Simulation summary

Task: estimate the SOGGA11 result for monoclinic TiNbCo10 (No. 12).
Answer: calculated band-gap energy 0.00 eV

Task: estimate the r2SCAN50 result for cubic ordered Mg0.25Hg0.75Te (No. 215).
Answer: calculated band-gap energy 2.84 eV

Task: estimate the OFR2 result for NaO4Cl (I-42m).
Answer: calculated band-gap energy 5.47 eV

Q: What does DFT-HSE06 give for trigonal ordered Cd0.75Hg0.25Se (No. 156)?
A: The calculated band-gap energy is 0.95 eV.

Q: What does evGW0@r2SCAN give for rhombohedral TeSeO6 (No. 148)?
A: The calculated band-gap energy is 2.97 eV.

Task: estimate the HLE17 result for trigonal H2P2ZrO6 (No. 164).
Answer: calculated band-gap energy 4.68 eV

Task: estimate the DFT-r2SCAN result for tetragonal Li2ZnSiSe4 (No. 82).
Answer: calculated band-gap energy 3.27 eV

Task: estimate the optPBE-vdW result for monoclinic HfZrSe2Te2 (No. 8) (-3% (100) biaxial strain).
Answer: calculated band-gap energy 0.00 eV

Task: estimate the DFT-HSE06 result for AgCuIn2Se4 (I-42m).
Answer: calculated band-gap energy 0.62 eV
Measurements on AgCuIn2Se4 (alloy, I-42d) find a band gap of 1.09 eV (film, 300 K, optical transmission).

Q: What does M06-SX give for Zr3Ir2RhAl3 (P-62m)?
A: The calculated band-gap energy is 0.00 eV.

Task: estimate the DFT-HSE06 result for tetragonal tungsten digermanide (No. 139) (+0.75% uniaxial strain parallel to [100]).
Answer: calculated band-gap energy 0.00 eV

Q: What does mBEEF give for rhombohedral SnAsS3 (No. 148)?
A: The calculated band-gap energy is 1.15 eV.